First-principles data

When a neutral Cu monovacancy (V_Cu) in Cu₂GaAlO₄ (P3̄m1) (32-atom cell) is calculated with r²SCAN+D3(BJ)-ATM, the net spin magnetisation per cell is 1 μB and the maximum site-projected spin moment is 0.165 μB.

Experimentally, bulk PbF2 (Fm-3m) has a band gap of 5.84 eV (298 K, reflectance). When the (010) face of α-PbF₂ (Pnma) (7.7 Å film) is calculated with PBE0@PBE, the calculated E_g (direct) is 6.475 eV.

We ran PET-OMat-S (machine-learned potential) on Sr₂Zr₂Ir₄Ga (C2/m) and found that its bulk elastic modulus is 104 GPa.

We ran PBE on a neutral Sn monovacancy (V_Sn) (6-fold site) in spinel Sn₃N₄ (28-atom cell) and found that its net spin magnetisation per cell is 4.002 μB and its maximum site-projected spin moment is 0.406 μB.

When Pt2GeSi (P4mm) is calculated with r2SCAN, the density of states N(E) averaged over approximately E_F ± 0.4 eV is 0.169 states/eV per atom.

When the (112̄0) face of Zr₄C₃N (R3̄m) (6.6 Å film) is calculated with LDA, the work function is 3.43 eV.

When a neutral W monovacancy (V_W) in WMoSSe₃ (P3m1) (under -2% of biaxial strain in the (0001) plane, 24-atom cell) is calculated with PBE+D3(BJ), the average displacement of first-nearest-neighbor atoms away from the defect site is -0.041 Å and the displacement d_max of the most displaced host atom is 0.123 Å.

When Ga substituting for Si (site 1 of 3) in SnSi3Ge4 (R3m) (1 in 12) is calculated with optB88-vdW, the density of states N(E) averaged over approximately E_F ± 0.4 eV is 0.092 states/eV per atom.

We ran PET-MAD-S 1.6 (machine-learned potential) on the (010) face of FeB-type LaSi (6.0 Å film) and found that its surface energy γ is 1.01 J/m².

We ran LDA on the (100) face of ZrVSi₂ (Pmn2₁) (7.3 Å film) and found that its surface energy γ is 2.16 J/m².

We ran r2SCAN on Li₃As (Pm3̄m) and found that its density of states N(E) averaged over approximately E_F ± 0.2 eV is 0.440 states/eV per atom.

When GeBiSbTe₄ (R3m) is calculated with rev-vdW-DF2, the ΔE_f is -0.14 eV per atom.

We ran r2SCAN on ordered Cd₀.₇₅Zn₀.₂₅Te (Amm2) and found that its a-axis lattice constant is 4.550 Å, its unit-cell parameter b is 9.123 Å and its c is 12.92 Å.

When a C-on-N substitution (C_N) in ZrAlN₂ (P3̄m1) (12.5% C) is calculated with PBE, the a-axis lattice constant is 3.051 Å, the c is 5.373 Å, the average distance from the dopant site to its 6 nearest neighbors is 2.212 Å and the relative variation of the volume per atom is 1.965 %.

When Si₄Ge₃C (P4̄3m) is calculated with PBE, the density of states N(E) averaged over approximately E_F ± 0.4 eV is 0.088 states/eV per atom.

We ran PBE on NbWSe₂Te₂ (P6̄m2) (remark: doubtful: it includes the strain energy of another functional's geometry) and found that its ΔE_f is -0.47 eV per atom.

When HfTa₂C₃ (P3̄m1) is calculated with TPSS, the density of states N(E) averaged over approximately E_F ± 0.4 eV is 0.281 states/eV per atom.

We ran PET-OMat-S (machine-learned potential) on SnC₃Si₈ (C222) and found that its mean atomic volume is 15.8 A^3/atom.

We ran r²SCAN+rVV10 on a sheet of 1T-CrTe2 (P-3m1) (1 layer) and found that its magnetic moment per atom is 0.84 μ_B/atom.

When the (010) surface of AuCuSn8 (C222) (17.4 Å film) is calculated with r2SCAN, the work function is 4.10 eV.

We ran r2SCAN on ordered Sc₀.₆Al₀.₄N (C2/m) and found that its ΔE_f is -1.80 eV per atom.

When Ti₆CN₅ (Cmmm) is calculated with LDA, the density of states N(E) averaged over approximately E_F ± 0.4 eV is 0.378 states/eV per atom.

When the (110) face of LiPd₂Sn (Fm3̄m) (6.7 Å film) is calculated with RPBE (remark: doubtful: it includes the strain energy of another functional's geometry), the surface energy γ is 0.81 J/m².

We ran PBE on a neutral Cd monovacancy (V_Cd) (11-fold site) in Au₅Cd₈ (I4̄3m) (26-atom cell, Au-rich) (remark: doubtful) and found that its E_form is 0.04 eV.

When NaLi₂Sc₃N₃Cl₃ (Cm) is calculated with PBEsol, the a-axis lattice constant is 5.757 Å, the unit-cell parameter b is 9.972 Å, the c is 6.424 Å, the ρ is 3.020 g/cm³, the average nearest-neighbour interatomic distance is 2.281 Å and the conventional-cell β is 107.4 °.

When an As-on-Te substitution (As_Te) (next to 3 Hg and 1 Zn) in Cd₂HgZnTe₄ (P3m1) (1 in 16) is calculated with r2SCAN, the a-axis lattice constant is 4.517 Å, the c is 14.98 Å, the average distance from the dopant site to its 4 nearest neighbors is 2.539 Å and the relative variation of the volume per atom is -1.662 %.

We ran PBE0 on neutral interstitial Zn (Znᵢ) in MnZnS₂ (Cm) (32-atom cell) and found that its calculated largest gap near E_F is 1.603 eV, its calculated E_LUMO − E_HOMO is 0.792 eV, its net spin magnetisation per cell is 2 μB and its maximum site-projected spin moment is 4.413 μB.

When the (100) surface of TaNi3 (Pmmn) (6.4 Å film) is calculated with SevenNet-l3i5 (machine-learned potential), the surface energy γ is 1.65 J/m².

We ran PET-MAD-S 1.6 (machine-learned potential) on a neutral B interstitial defect (Bᵢ) in beta-NiAl (32-atom cell, Al-rich) and found that its E_form is 3.04 eV.

When the (110) face of HP3-SiS₂ (17.1 Å film) is calculated with PBE+D3(BJ), the conduction band minimum below the vacuum level is 4.30 eV.

We ran PBE+D3(BJ) on a neutral N interstitial defect (Nᵢ) in trigonal Se (27-atom cell, from the pure elements) (remark: doubtful) and found that its E_form is 2.87 eV.

We ran PBE on an As-on-S substitution (As_S) in a sheet of WS₂ (12.5% As) and found that its work function is 5.73 eV.